C6H4O2N2 (P-1): calculated and measured properties

Volume. Calculations give 10 Å³/atom with r2SCAN+rVV10. Experiment gives 10.42 Å³/atom (100 K, diffraction).